Crystal & Space group & System & experiment & Functional & Remark & Atomic volume [Å³/atom] \\
\hline
hexagonal KNaBeF$_{4}$ & P6$_{3}$, hexagonal & - & - & SevenNet-0 (machine-learned potential) & - & 16.0 \\
tetragonal Hf$_{2}$Zr$_{2}$NbN$_{5}$ & I4/mmm, tetragonal & under an applied pressure of 10 GPa & - & DFT (PBE) & - & 11.3 \\
trigonal Sn$_{3}$Si$_{3}$C$_{4}$Ge$_{2}$ & P3m1, trigonal & -3% axial strain in the [1-100] direction & - & rev-vdW-DF2 & - & 16.5 \\
orthorhombic NbVO$_{5}$ & Pnma, orthorhombic & biaxial ε$_{∥}$ = +3.6%, (001) plane & - & DFT (PBEsol) & - & 16.9 \\
orthorhombic HfNb$_{2}$Si$_{6}$ & C222, orthorhombic & - & - & PET-OMAD-S (machine-learned potential) & - & 14.8 \\
rhombohedral PbHgI$_{4}$ & R-3m, rhombohedral & - & - & PBE+rVV10L & - & 40.0 \\
monoclinic Dy$_{3}$V$_{3}$In & P2$_{1}$/m, monoclinic & - & - & DFT (PBE) & - & 23.1 \\
B2 AlRu & Pm-3m & - & volume 13.39 Å³/atom (diffraction) & PET-OMAD-S (machine-learned potential) & - & 13.2 \\
PdNi & R-3m & +1.5% biaxial strain in the (0001) plane & - & DFT (PBEsol) & - & 12.9 \\
CsCl-type AuZn & - & biaxial ε$_{∥}$ = -1%, (001) plane & unstrained AuZn (Pm-3m): volume 15.48 Å³/atom (diffraction) & DFT (PBE) & - & 16.2 \\
orthorhombic HfS$_{2}$ & Pca2$_{1}$, orthorhombic & - & - & PET-OMat-S (machine-learned potential) & - & 19.9 \\
sylvite (KCl) & - & - & volume 31.15 Å³/atom (diffraction) & DFT (PBE) & - & 32.4 \\
rock-salt NbN & - & - & volume 10.57 Å³/atom (diffraction) & optB88-vdW & - & 10.9 \\
hexagonal TiGeC$_{2}$ & P6$_{3}$mc, hexagonal & - & - & DFT-LDA & - & 12.2 \\
orthorhombic In$_{3}$AlP$_{2}$N$_{2}$ & Imm2, orthorhombic & - & - & DFT (PBE) & - & 19.6 \\
chalcopyrite BeSiN$_{2}$ & - & +0.8% axial strain in the [001] direction & unstrained BeSiN2 (Pna21): volume 8.36 Å³/atom (diffraction) & MACE-MPA-0 (machine-learned potential) & - & 8.5 \\
Fe3Co2Pt & Imma & +1% biaxial strain in the (001) plane & - & DFT (PBE) & - & 12.5 \\
hexagonal Cu$_{4}$InBi & P-6m2, hexagonal & under an applied pressure of 4 GPa & - & PET-OMat-S (machine-learned potential) & - & 16.3 \\
monoclinic Ti$_{2}$SiGe & P2/m, monoclinic & -2.4% axial strain in the [100] direction & - & PET-OMat-S (machine-learned potential) & - & 15.2 \\
Ge3N4 & I-43d & - & - & DFT (PBE) & - & 11.7 \\
rhombohedral CoAl$_{3}$ & R-3m, rhombohedral & - & - & DFT (PBEsol) & - & 14.0 \\
tetragonal In$_{5}$PAs$_{4}$ & I-4m2, tetragonal & +1.5% axial strain in the [110] direction & - & PET-OMat-S (machine-learned potential) & - & 29.2 \\
orthorhombic PtPdCo$_{2}$ & Pmmm, orthorhombic & - & - & DFT (PBE) & - & 13.4 \\
TiO2 & Pnma & - & TiO2 (P42/mnm): volume 10.41 Å³/atom (diffraction) & GFN1-xTB (tight binding) & doubtful: it relaxed to a cell whose proportions differ from the given one's by over 8% & 14.8 \\
cubic Na$_{2}$YAuI$_{6}$ & Fm-3m, cubic & - & - & PET-MAD-S 1.6 (machine-learned potential) & - & 42.3 \\
trigonal TaWMoP$_{3}$ & P3m1, trigonal & +4.5% axial strain in the [0001] direction & - & PET-MAD-S 1.6 (machine-learned potential) & - & 15.1 \\
orthorhombic GaB$_{7}$N$_{8}$ & Imm2, orthorhombic & under an applied pressure of 1.5 GPa & - & rev-vdW-DF2 & - & 9.4 \\
Ge7Si & P3m1 & -2.25% uniaxial strain along [11-20] & - & GFN1-xTB (tight binding) & - & 23.8 \\
t-ZrO$_{2}$ & - & biaxial ε$_{∥}$ = -1.5%, (110) plane & unstrained ZrO2 (P42/nmc): volume 11.13 Å³/atom (diffraction) & DFT (PBE) & - & 11.3 \\
cubic Ti$_{3}$NbSe$_{8}$ & Pm-3m, cubic & under an applied pressure of 4.5 GPa & - & PET-OMat-S (machine-learned potential) & - & 20.2 \\
zinc-blende SiGe & F-43m & - & - & GFN1-xTB (tight binding) & - & 23.1 \\
Ca3NSb & Pm-3m & - & volume 22.87 Å³/atom (diffraction) & DFT (PBE) & - & 23.2 \\